Simulation summary

PrLuSe3 (Cmcm), lattice parameters and atomic positions from r2SCAN+rVV10 / an optimally tuned hybrid (remark: 4f levels left out) / calculated electronic band gap 1.43 eV; vs expt.: band gap 1.56 eV (powder, diffuse reflectance)
columbite-type NiNb2O6 / RPBE / calculated electronic band gap 1.36 eV; vs expt.: band gap 2.2 eV (columbite-type orthorhombic)
scheelite-type BaWO4, at the r²SCAN equilibrium geometry / PBE0 / calculated electronic band gap 7.11 eV
spinel ZnGa2O4 (Fd-3m) / r2SCAN0 / calculated electronic band gap 5.73 eV